First-principles data

Compound & Space group & Case & Functional & Result & observed \\
\hline
orthorhombic ordered ZrVAl₀.₇₅Ga₀.₂₅ & #38 & - & SOGGA11 & volume 18.3 Å³/atom & - \\
orthorhombic cobalt gallium germanide (Co₃Ga₂Ge) & #65 & strained +3.6% in shear between [100] and [001] & DFT (LDA) & magnetic moment 0.19 μB/atom & - \\
MnC2N2S2 & P-1 & - & LDA+U & largest spin moment on one atom 4.482 μB & MnC2N2S2 (C2/m): ordered moment 4.02 μB (for Mn, 1.5 K, neutron powder diffraction) \\
tetragonal BiAlPAs & #115 & same cell size and shape as TlAlPAs & DFT-PBEsol & density of states within about 0.2 eV of the Fermi level 0.205 states/eV per atom & - \\